First-principles data

La₂B₂C₃ (No. 12), no spin; r²SCAN; computed energy band gap: 0.08 eV
Rb₂TcCl₆ (No. 225); HSE; computed energy band gap: 3.13 eV
PbMg2Cl6 (P-31m); HSE; computed energy band gap: 4.87 eV
AgCuS (No. 62); HSE06+D3; computed energy band gap: 1.46 eV [experiment: AgCuS (room-temperature orthorhombic (beta), Cmc21): band gap = 0.9 eV (optical diffuse reflectance)]
skutterudite CoAs₃ (No. 204); r2SCAN+rVV10; computed energy band gap: 0.22 eV [experiment: band gap = 0.18 eV (skutterudite, polycrystal, hot-pressed, thermal gap from resistivity)]
YSe2S (Cmcm); HSE06+D3; computed energy band gap: 0.00 eV
KInSe2 (I4/mcm); HSE; computed energy band gap: 2.66 eV [experiment: KInSe2 (C2/c): band gap = 2.71 eV (film, UV/visible spectroscopy)]
KGaH₄ (No. 62); HSE; computed energy band gap: 6.24 eV